Calculated properties

CrF6 (R-3) was studied in r2SCAN+rVV10, where its atomic volume equals 11.7 A^3/atom.

ordered Mg0.5Hg0.5Se (Cc) was studied in PET-OMAD-S (machine-learned potential), where its energy relative to the ordered Cm structure equals 0.213 meV per atom.

Within r²SCAN, La2Zn2Cu (C2/m) is found to have an atomic volume of 23.2 A^3/atom.

Pd2Zn3 (P-3m1) (biaxially strained by +2% in the (0001) plane) was studied in r²SCAN, where its atomic volume equals 16.3 A^3/atom.

Within HSE, BaCoRh4P2 (Immm) is found to have a calculated bandgap of 0.00 eV.

Within r²SCAN, AuInGeSe2S2 (C2) is found to have an atomic volume of 24.7 A^3/atom.

Within HSE, Ba2HfOS3 (Immm) (-1% biaxial strain in the (001) plane) is found to have an atomic volume of 23.6 A^3/atom.

Within GGA-PBEsol, CaYCo2Si (Imm2) is found to have a lowest q = 0 optical phonon frequency ν_opt (minus sign if imaginary) of 130.6 1/cm.

Within GGA-PBEsol, Pt4Zr4CN (C2/m) is found to have a density of states N(E) averaged over approximately E_F ± 0.2 eV of 0.904 states/eV per atom.

Ba2MgSeO6 (Fm-3m) was studied in GGA-PBEsol, where its median optical transition energy equals 9.045 eV, its Poisson's ratio from the Hill-averaged bulk and shear moduli equals 0.242, its longitudinal acoustic velocity (polycrystalline average) equals 6.132 km/s, its shear sound speed (polycrystalline) equals 3.579 km/s and its Debye temperature from elastic constants equals 509.6 K.

Ba2NiAg3Si2 (P3m1) was studied in r²SCAN, where its E_form equals -0.20 eV atom⁻¹.

Within HSE06+D3, C2Cl4N3P (Cmcm) (under biaxial strain of +1.5% in the (010) plane, other dimensions fixed) is found to have a calculated bandgap of 4.98 eV.

HfTaSiGe (P21/m) was studied in GGA-PBEsol, where its density of states N(E) averaged over approximately E_F ± 0.2 eV equals 0.433 states/eV per atom.

Within r²SCAN, ordered Ta0.5Nb0.5Ir3 (P-6m2) (biaxially strained by +4.5% in the (0001) plane) is found to have a lattice strain Δd/d_0 of the (0001) planes of -2.550 %.

Within optB88-vdW, ZrNb2VN4 (P2/m) (no spin) (remark: doubtful: it includes the strain energy of another functional's geometry) is found to have an energy relative to the ferromagnetically initialized configuration of 70.15 meV per V atom.

BaSrHfS4 (Cmmm) was studied in HSE, where its atomic volume equals 26.7 A^3/atom.

As measured, RuAl2 (Fddd) has a band gap of 0.3 eV (polycrystal, 95% dense, Arrhenius fit of resistivity above 500 K). Within HSE12s, RuAl2 (Fm-3m) is found to have a calculated bandgap of 0.00 eV.

Within r²SCAN, Sr3MnN3 (P6_3/m) (under biaxial strain of +1% in the (0001) plane, other dimensions fixed) is found to have a calculated bandgap of 0.00 eV.

Nb3VAs4Te4 (C2) was studied in GGA-PBEsol, where its density of states N(E) averaged over approximately E_F ± 0.4 eV equals 0.733 states/eV per atom, its degree of spin polarisation around E_F equals 13.76 % and its maximum local spin moment equals 0.823 μB.

Within HSE, ordered Sc2Te0.5Se2.5 (C2) (+2.4% uniaxial strain parallel to [100]) is found to have a calculated direct band gap of 1.869 eV, a m_h* (harmonic average over directions) of 0.358 m_e, an E_strained − E_unstrained of 3.192 meV per atom and a σ (uniaxial, tension positive) of 1.730 GPa.

Mn2Fe3Ni2 (I4mm) (biaxially strained by -1% in the (110) plane) was studied in MACE-MPA-0 (machine-learned potential), where its atomic volume equals 11.1 A^3/atom.

Within r²SCAN, antimony phosphide (C2/m) (P = 2 GPa) is found to have a density of states N(E) averaged over approximately E_F ± 0.2 eV of 0.207 states/eV per atom and an avg. Fermi velocity v_F of 10.59 10⁵ m/s.

Within GGA-PBEsol, ordered Cs0.25Li0.75TaO3 (Im-3) is found to have an atomic volume of 11.5 A^3/atom.

Within r2SCAN+D3(BJ), ordered Sn1.5SiGe0.5N4 (Cm) (P = 10 GPa) is found to have a m_h* (harmonic average over directions) of 0.709 m_e.